First-principles data

- tetragonal calcium tungstate (CaWO4) [I41/a]: LAK (remark: without LO-TO splitting) maximum zone-center phonon frequency (no LO-TO splitting) 927 1/cm; vs measured: highest zone-centre phonon 911 cm⁻¹ (room-temperature Raman scattering)
- tetragonal Li2EuGeS4 [I-42m]: vdW-DF3-opt2 spin moment of europium 6.78 μ_B
- alpha-tantalum hemicarbide [P-3m1]: PBE+D3 cell length a 3.097 Å, lattice parameter c 4.924 Å; vs measured: a = 3.103, c = 4.938 Å (β, hexagonal)
- Zn4Si2O7(OH)2·H2O [Imm2]: SCAN computed energy gap 3.77 eV
- monoclinic manganese tungstate (MnWO4) [P2/c]: HSEsol computed smallest valence-to-conduction band separation at the same k-point 3.41 eV
- C15 LaPt2 [Fd-3m]: B3LYP formation energy -1.24 eV atom⁻¹
- tetragonal magnesium tantalate (MgTa2O6) [P42/mnm]: r2SCANh computed energy gap 4.26 eV; vs measured: band gap 4.28 eV (absorption edge in optical transmission)
- tetragonal cobalt fluoride (CoF2) [P42/mnm]: r2SCAN+D3 (remark: D3 may have made this false) C33 213 GPa, C44 37.7 GPa, C66 94.1 GPa
- orthorhombic yttrium orthoferrite: PBE+U cell volume per atom 11.6 Å³/atom; vs measured: volume 11.19 Å³/atom (diffraction)
- PbFe12O19 [P63/mmc]: BLYP spin moment of iron 3.56 μ_B, spin moment of oxygen 0.42 μ_B
- cubic sodium molybdate (Na2MoO4) [Fd-3m]: r2SCAN0 computed energy gap 7.29 eV; vs measured: optical gap 4.57 eV (absorption edge from [F(R)hv]^2 plot, UV-Vis diffuse reflectance)
- YAP (yttrium orthoaluminate): vdW-DF3-opt2 C33 361 GPa, C44 139 GPa, C66 161 GPa
- K2Si2O5 [Cc]: HSE06+D3 cell length a 16.109 Å, unit-cell edge length b 11.188 Å, lattice parameter c 9.833 Å, angle between the a and c axes 115.71 deg
- rhombohedral LaAlO3 [R-3c]: PBE cell length a 5.413 Å, lattice parameter c 13.194 Å; vs measured: a = 3.791 Å (perovskite, 298 K, pseudo-cubic)
- K2Mn(SO4)2·2H2O [P-1]: MS2 cell length a 6.565 Å, unit-cell edge length b 7.364 Å, lattice parameter c 10.722 Å, interaxial angle alpha 72.60 deg, angle between the a and c axes 73.67 deg, interaxial angle gamma 69.56 deg
- monoclinic europium(III) tungstate (Eu2W3O12) [C2/c]: r2SCAN+D4 formation energy -2.68 eV atom⁻¹
- orthorhombic indium vanadate: r2SCAN+D4 C33 154 GPa, C44 49.5 GPa, C66 36.4 GPa
- Ti2GaN MAX phase: PBE cell length a 3.012 Å, lattice parameter c 13.343 Å; vs measured: a = 3 Å
- FeB-type YPt [Pnma]: r2SCAN+D3 cell length a 7.013 Å, unit-cell edge length b 4.480 Å, lattice parameter c 5.524 Å
- monoclinic Sm2Mn3Sb4S12 [C2/m]: PBE0 (remark: 4f levels left out) computed smallest valence-to-conduction band separation at the same k-point 2.77 eV; vs measured: optical gap 1.5 eV
- orthorhombic sodium ditungstate (Na2W2O7) [Cmce]: PBE+D3 (remark: D3 may have made this false) optical permittivity ε_opt 3.22
- tetragonal La4InSbS9 [P41212]: HSEsol computed energy gap 3.09 eV; vs measured: optical gap 2.07 eV
- CsOH [Cmc21]: r2SCAN+rVV10 formation energy -1.47 eV atom⁻¹; vs measured: CsOH (Cmcm): formation enthalpy -100.2 kcal/mol (298 K)
- åkermanite (dicalcium magnesium disilicate): PBEsol cell length a 7.817 Å, lattice parameter c 4.977 Å; vs measured: a = 7.834, c = 5.008 Å (diffraction)